Computed values

## rhombohedral Pd₂O₃ (R3̄c)
r2SCAN results
volume: 11.4 Å³ per atom

## SmIn6Ga (P4/mmm)
r2SCAN results
volume: 25.0 Å³ per atom

## rhombohedral UBiO₄ (R3̄m)
r2SCAN results
volume: 13.6 Å³ per atom

## orthorhombic K₂BrCl (Cmc2₁)
HSEsol results
volume: 32.9 Å³ per atom

## orthorhombic PdAg₂Br₆ (Pnnm)
HSEsol results
volume: 27.2 Å³ per atom

## CuPN2 (I-42d)
HSE06 results
volume: 9.6 Å³ per atom

## hexagonal Mn₃Y₃LiGe₂ (P6̄2m)
r2SCAN results
volume: 20.4 Å³ per atom

## monoclinic Nb₂O₃I₄ (P2₁/m)
r2SCAN+rVV10 results
volume: 25.6 Å³ per atom

## PdPtS2 (Pmmm)
rev-vdW-DF2 results
volume: 18.8 Å³ per atom

## orthorhombic CrFe₂MgO₆ (Pna2₁)
r2SCAN results
volume: 10.3 Å³ per atom

## orthorhombic Ni₂Te (Cmcm)
r2SCAN+rVV10 results
volume: 17.4 Å³ per atom

## tetragonal Mn₄CsP₃ (P4/mmm)
r2SCAN+rVV10 results
volume: 21.0 Å³ per atom

## GeAs (Fm-3m)
r2SCAN+D4 results
volume: 19.1 Å³ per atom

## hexagonal TaMg₂B₄ (P6/mmm)
r2SCAN results
volume: 11.3 Å³ per atom

## hexagonal Bi₂AgCs₅ (P6₃/mmc), non-spin-polarized
PBE results
volume: 54.7 Å³ per atom

## hexagonal Ni₃LiB₂ (P6₂22)
PBE results
volume: 9.7 Å³ per atom

## cubic KPF₆ (F4̄3m)
PBE0 results
volume: 17.4 Å³ per atom
experiment: KPF6 (Pa-3): volume 14.32 Å³/atom (diffraction)

## monoclinic Ru₃As₄Te₂ (P2₁/c)
r2SCAN results
volume: 18.9 Å³ per atom

## tetragonal MoTaO₄ (I4₁md)
r2SCAN+U results
volume: 12.0 Å³ per atom

## K2NiF4-type FeK₂F₄
r2SCAN+U+rVV10 results
volume: 15.7 Å³ per atom

## orthorhombic IrFeMnO₄ (Imma)
r2SCAN results
volume: 11.2 Å³ per atom

## tetragonal AuMn (P4/mmm)
r2SCAN results
volume: 16.4 Å³ per atom

## tetragonal AlRh₄Mn₂Sb (P4/mmm)
r2SCAN results
volume: 14.5 Å³ per atom

## Na2ZnSn5 (C2)
r2SCAN results
volume: 28.4 Å³ per atom

## orthorhombic V₂CeB₆ (Immm), non-spin-polarized
PBE results
volume: 9.7 Å³ per atom

## rhombohedral Hf₄LuN₅ (R3̄m)
r2SCAN results
volume: 11.8 Å³ per atom

## tetragonal Fe₂CuLiTe₄ (I4̄2m)
r2SCAN results
volume: 27.5 Å³ per atom

## monoclinic Rb₂GeO₃ (C2/c)
r2SCAN+U results
volume: 16.9 Å³ per atom
experiment: Rb2GeO3 (P21/c): volume 19.72 Å³/atom (diffraction)

## cubic HfCa₆O₈ (Fm3̄m)
HSE06 results
volume: 14.5 Å³ per atom

## tetragonal Pt₂PdEr (P4/mmm)
r2SCAN results
volume: 16.8 Å³ per atom

## tetragonal Sr₃GeO₅ (P4/ncc)
HSE06 results
volume: 15.9 Å³ per atom

## LuIrAs (P-62m)
r2SCAN results
volume: 17.4 Å³ per atom